Computed values

At the DFT (PBEsol) level, IrAgNiCo (space group #25) shows a cell volume per atom of 13.2 Å3/atom. According to DFT-LDA, SnNi8 (space group #139) has a net magnetization of 0.19 Bohr magnetons per atom. At the HSE06 hybrid DFT level, BaCaZn2Cd2 (space group P-3m1) shows a K_0 of 31 GPa. According to WC, ordered Cd0.5Zn0.5SnAs2 (space group #82) has a formation enthalpy of -0.12 eV per atom. According to DFT (PBEsol), Al2Zn2Y (space group #139) has an electronic density of states near the Fermi level (within about 0.2 eV) of 0.263 states/eV per atom, a modulus of rigidity (Hill average) of 55.71 GPa, an E_Hill of 138.3 GPa, an elastic constant C11 of 149.8 GPa, an elastic constant C12 of 46.72 GPa and an elastic constant C13 of 67.08 GPa. According to SOGGA, Pb5S2SeTe2 (space group C2/m) (remark: doubtful: it includes the strain energy of another functional's geometry) has a formation enthalpy of -0.41 eV per atom. According to DFT-LDA, CdSrSi (space group #194) has a calculated bandgap energy of 0.00 eV. At the rVV10 level, 1T-tantalum(IV) sulfide (space group #164) (+1.2% biaxial strain in the (0001) plane) shows a cell volume per atom of 20.3 Å3/atom. Experiment gives unstrained TaS2 (Fmm2) a volume of 35.06 Å³/atom (diffraction). According to HSE06 hybrid DFT, Cu2Au2Ba3As4 (space group #164) has an electronic density of states near the Fermi level (within about 0.4 eV) of 0.360 states/eV per atom. According to r2SCAN meta-GGA, Y3Zr2N4 (space group P-3m1) has an electronic density of states near the Fermi level (within about 0.2 eV) of 0.416 states/eV per atom. According to HSE06 hybrid DFT, Cu4AgLi5 (space group #65) has a cell volume per atom of 14.3 Å3/atom. According to r2SCAN meta-GGA, ordered LaAl0.5Ga0.5O3 (space group #148) (remark: doubtful: the cell and its end members may not have kept one structure) has a ΔE_mix vs. R-3c LaAlO3 and R-3c LaGaO3 of 3.526 meV/atom. At the r2SCAN meta-GGA level, Rh9V2Hf (space group #164) (-0.8% biaxial strain in the (0001) plane) shows a lattice parameter a of 5.365 Å, a unit-cell edge length c of 6.643 Å, a density of 12.10 g cm⁻³, an average nearest-neighbor distance of 2.654 Å, a shortest V–X distance (X in the first shell) of 2.665 Å and a longest center-to-vertex distance in the V coordination polyhedron of 2.684 Å. According to HSE06 hybrid DFT, Ta5Pt (space group C2/m) (+0.75% biaxial strain in the (100) plane) has a calculated bandgap energy of 0.00 eV. According to AM05, CoFe2 (space group #139) has an electronic density of states near the Fermi level (within about 0.2 eV) of 0.574 states/eV per atom, an average v_F of 4.354 10⁵ m/s, a degree of spin polarisation around E_F of -49.41 % and a highest spin moment of any atom of 2.565 μ_B. According to rVV10, Mo2SSeTe2 (space group Pm) has a cell volume per atom of 23.4 Å3/atom. According to HSE06 hybrid DFT, V4AuSiC2 (space group P-6m2) has an electronic density of states near the Fermi level (within about 0.2 eV) of 0.426 states/eV per atom. According to SOGGA, ordered Hg0.2Zn0.8Te (space group #156) has a conduction-band effective mass of 0.06 m_e. At the PBEsol+SOC level, LaMg6In2 (space group P4/mmm) (on the lattice of SrMg6In2) shows an electronic density of states near the Fermi level (within about 0.2 eV) of 0.462 states/eV per atom. According to DFT-LDA, CuHg2GaTeS3 (space group P1) has a cell volume per atom of 22.9 Å3/atom. At the r2SCAN meta-GGA level, ZnPbS2 (space group #31) (remark: without LO-TO splitting) shows a highest phonon wavenumber at q = 0 (without LO–TO splitting) of 335 cm-1. At the r2SCAN meta-GGA level, GaSb6P2As5 (space group #160) (remark: without LO-TO splitting) shows a highest phonon wavenumber at q = 0 (without LO–TO splitting) of 308 cm-1. At the HSE12s level, VCuPd2 (space group I-4m2) (remark: doubtful) shows a cell volume per atom of 14.4 Å3/atom. According to GAM, Ca2Ta2O7 (space group Fd-3m) (at 5 GPa) has a cell volume per atom of 12.9 Å3/atom. Measurements on Ca2Ta2O7 (Fd-3m) at ambient pressure find a volume of 12.67 Å³/atom (diffraction).